{"compound": "ZrPd6Au2 (100) surface", "space_group": "C2/m, no. 12", "system": "d_slab = 16.8 Å", "method": "TASK", "computed band gap [eV]": 0.00}
{"compound": "ordered Mg0.5Hg0.5S (010) surface", "space_group": "Cm, no. 8", "system": "d_slab = 9.4 Å", "method": "PBEsol", "remark": "doubtful: the cell's symmetry or starting geometry may have kept it from a lower structure", "computed band gap [eV]": 1.44}
{"compound": "YRhBi2 (100) surface", "space_group": "P4/nmm, no. 129", "system": "d_slab = 6.8 Å", "method": "HSE06", "remark": "doubtful", "computed band gap [eV]": 0.21}
{"compound": "WPt5 (010) surface", "space_group": "Cmmm, no. 65", "system": "d_slab = 5.9 Å", "method": "HSE06", "computed band gap [eV]": 0.00}
{"compound": "Ti2TaGe2", "space_group": "P4/mbm", "method": "HSE06", "computed band gap [eV]": 0.00}
{"compound": "Ir4CuAl5", "space_group": "P4/mmm", "system": "(110) surface, 6.3 Å film", "method": "r2SCAN", "computed band gap [eV]": 0.00}
{"compound": "KRuS3", "space_group": "R-3m, no. 166", "method": "WC", "computed band gap [eV]": 0.00}
{"compound": "Ni3PtS4", "space_group": "Fmmm, no. 69", "method": "r2SCAN", "computed band gap [eV]": 0.00}
{"compound": "ordered Mg0.5Cd0.25Zn0.25O (100) surface", "space_group": "I-42m, no. 121", "system": "d_slab = 7.1 Å", "method": "HSE06", "computed band gap [eV]": 0.79}
{"compound": "Ag3InTiSe4", "space_group": "P-43m", "method": "HSE06", "computed band gap [eV]": 2.16}
{"compound": "CdSnO3 (010) surface", "space_group": "P2_1/m, no. 11", "system": "d_slab = 8.1 Å", "method": "HSE06", "computed band gap [eV]": 2.24, "experimental value": "bulk CdSnO3 (Pnma): band gap 3.0 eV (powder)"}
{"compound": "ordered Sc3Pt2Al0.5Ga0.5", "space_group": "C2/m, no. 12", "method": "r2SCAN", "computed band gap [eV]": 0.00}